Calculated properties

GGA-PBEsol predicts that PdO2F (C2221) has a heat of formation of -0.53 eV/atom. LAK gives Ag3NbSe4 (P-43m, #215) (remark: doubtful: it includes the strain energy of another functional's geometry) a heat of formation of -0.51 eV/atom. rev-vdW-DF2 predicts that lead(II) oxide (Pnma, #62) (under 3 GPa) (remark: doubtful) has a V/N of 17.3 Å³/atom. As measured, PbO (P4/nmm) at ambient pressure has a volume of 19.63 Å³/atom (78 K, diffraction). SevenNet-l3i5 (machine-learned potential) predicts that cesium hexafluoroaurate (R-3, #148) has a V/N of 19.3 Å³/atom. HSE gives Br3CsK2 (I4/mmm, #139) a calculated bandgap of 5.41 eV. SevenNet-0 (machine-learned potential) gives CaInNY2 (P4/mmm, #123) a V/N of 23.0 Å³/atom. r²SCAN gives CuGa3Sc2 (P3m1, #156) a heat of formation of -0.64 eV/atom. GGA-PBEsol predicts that AgAu2Cu2 (C2/c, #15) has a V/N of 14.8 Å³/atom. HSE predicts that Cu6TaVZn4 (I4/mmm, #139) (+2.4% shear, axes [110] and [001]) has a density of states within about 0.4 eV of the Fermi energy of 0.353 states/eV per atom, an elastic strain energy of 2.369 meV atom⁻¹ and a shear component of the stress tensor of 2.378 GPa. optPBE-vdW predicts that Ti6Ge2Si (P-62m) has a heat of formation of -0.63 eV/atom. GGA-PBEsol predicts that Ag2Se2Sr (P-3m1, #164) has a conduction-band effective mass of 0.07 m_0. r²SCAN predicts that platinum (biaxially strained by +0.5% in the (110) plane) has an intrinsic resistivity at 300 K of 10.3 μΩ·cm. Experiment gives unstrained Pt (Fm-3m) a resistivity of 10 μΩ cm (293 K). r²SCAN gives Ca3MgO4 (Pmmm, #47) a theoretical density of 3.373 g/cm^3, an average nearest-neighbor distance of 2.288 Å, a lattice parameter a of 3.289 Å, a lattice constant b of 4.712 Å, a length of lattice vector c of 6.622 Å and an average nearest-neighbor distance at the 6-coordinate Ca site of 2.365 Å. r²SCAN gives SnGeSi8 (Cm) a mean interatomic distance between germanium and its 4 nearest neighbouring atoms of 2.416 Å and a mean interatomic distance between tin and its 4 nearest neighbouring atoms of 2.561 Å. PBEsol+DMFT predicts that MgRuIrAl (F-43m) has a largest screened d-shell local moment in the paramagnetic phase of 0.192 Bohr magnetons, an instantaneous d-shell moment (maximum over sites) of 1.390 Bohr magnetons and an effective mass enhancement of 1.169. AM05 gives AlCo2NiPtSi (I2_12_12_1, #24) (biaxially strained by -0.5% in the (100) plane) a density of states within about 0.4 eV of the Fermi energy of 1.004 states/eV per atom.